Calculated properties

formula	space group	system	theory	remark	result	observed
HfMo4	R-3m	-	HSE06	-	lowest q = 0 optical phonon frequency ν_opt (minus sign if imaginary) 167.8 cm^-1	-
Nb5Pd	Cmmm	-	optPBE-vdW	-	E_form -0.10 eV per atom	-
Y2Ag2Se3S	Cm	-	mBEEF	-	volume 26.0 Å^3/atom	-
In5Al3As4Sb4	R3m	-	r2SCAN+D4	-	E_form -0.30 eV per atom	-
4H-SZn	-	under biaxial strain of +3.6% in the (0001) plane	MN15	-	calculated minimum vertical band gap 4.552 eV	unstrained SZn (4H, P63mc): band gap 3.85 eV
TiRuIrAl	F-43m	-	HSE06	without LO-TO splitting	highest-frequency Γ mode without LO–TO splitting 335 cm^-1	-
CN2VW2	Amm2	in the NbW2CN2 lattice	r²SCAN	-	calculated electronic band gap 0.00 eV	-
Ag2In2S3Se	C2	under biaxial strain of +0.5% in the (001) plane	PBEsol	-	lowest q = 0 optical phonon frequency ν_opt (minus sign if imaginary) 29.11 cm^-1	-
SiSn	Pmma	under 2 GPa pressure	LDA	-	volume 25.2 Å^3/atom	-
SbSrZn	C2/m	-	r²SCAN	without LO-TO splitting	highest-frequency Γ mode without LO–TO splitting 183 cm^-1	-
CoGeMnZr	F-43m	-	HSE06	-	calculated electronic band gap 1.22 eV	-
Al2As6BGaIn2	Cm	-	r2SCAN+D3(BJ)	-	volume 22.5 Å^3/atom	-
Cs2I4InLi	P2/m	-	r²SCAN	-	D_calc 4.019 g/cm^3; average nearest-neighbor distance 3.389 Å; a-axis lattice constant 8.701 Å; b 5.050 Å; c lattice constant 8.879 Å; interaxial angle β in the conventional cell 108.6 degrees	-
CsRhTe2	R-3m	-	PET-MAD-S 1.6 (machine-learned potential)	-	GH 19.81 GPa; E_VRH 50.93 GPa; elastic stiffness c11 74.99 GPa; elastic stiffness c12 18.82 GPa; elastic stiffness c13 28.87 GPa; elastic stiffness c33 54.20 GPa	-
PbSe5Zn4	Imm2	-	HSE06	-	calculated electronic band gap 1.84 eV	-
BiGeV	I4mm	-	PET-OMAD-S (machine-learned potential)	without LO-TO splitting	highest-frequency Γ mode without LO–TO splitting 231 cm^-1	-
N6Ta2VZr3	P-6m2	-	PBEsol	-	lowest q = 0 optical phonon frequency ν_opt (minus sign if imaginary) 49.29 cm^-1; ab-plane electron-phonon resistivity at 300 K 62.65 uOhm cm; phonon-induced electrical resistivity in the c direction at 300 K 66.87 uOhm cm; electron-phonon coupling parameter 0.474; electronic MFP λe (T = 300 K) 3.228 nm	-
Ge3LaZn	I-4m2	-	MACE-MPA-0 (machine-learned potential)	doubtful: it relaxed to a cell whose proportions differ from the given one's by over 8%; without LO-TO splitting	highest-frequency Γ mode without LO–TO splitting 145 cm^-1	-
Zr2Si3C5	Imm2	-	HSE06	doubtful: it includes the strain energy of another functional's geometry	E_form -0.17 eV per atom	-
PtS2Se2Ti	P-3m1	under 3 GPa pressure	HSE06+D3(BJ)	-	calculated electronic band gap 0.00 eV	-
AlC4NbTi6	P-6m2	-	PBEsol	-	bulk modulus 174 GPa	-
AsGeK	P3m1	-	PBEsol	-	GH 20.23 GPa; E_VRH 50.73 GPa; elastic stiffness c11 75.10 GPa; elastic stiffness c12 18.60 GPa; elastic stiffness c13 19.71 GPa	-
BaCO3	R32	-	MS-PBEl	-	volume 17.6 Å^3/atom	BaCO3 (Pnma): volume 15.23 Å³/atom (diffraction)
Al3PdTi2	R-3m	-	HSE06	-	net magnetization 0.43 μB per atom	-